Simulation summary

Formula & Symmetry & expt. & Method & Volume [Å³ per atom] \\
\hline
carbon dioxide & P4$_{2}$/mnm, no. 136 & CO2 (Pa-3): volume = 14.82 Å³/atom (150 K, diffraction) & HSE06+D3 & 15.2 \\